DFT results

Formula; Symmetry; System; lab value; Method; Computed band gap [eV]
GeP; R3̄m, no. 166; two-dimensional structure, thickness 1 layer; bulk GeP (C2/m): band gap 0.9 eV; HSE06+D3(BJ); 2.1
Ga₂MgO₆Zn₂; Cm, no. 8; -; -; DFT (LDA); 1.5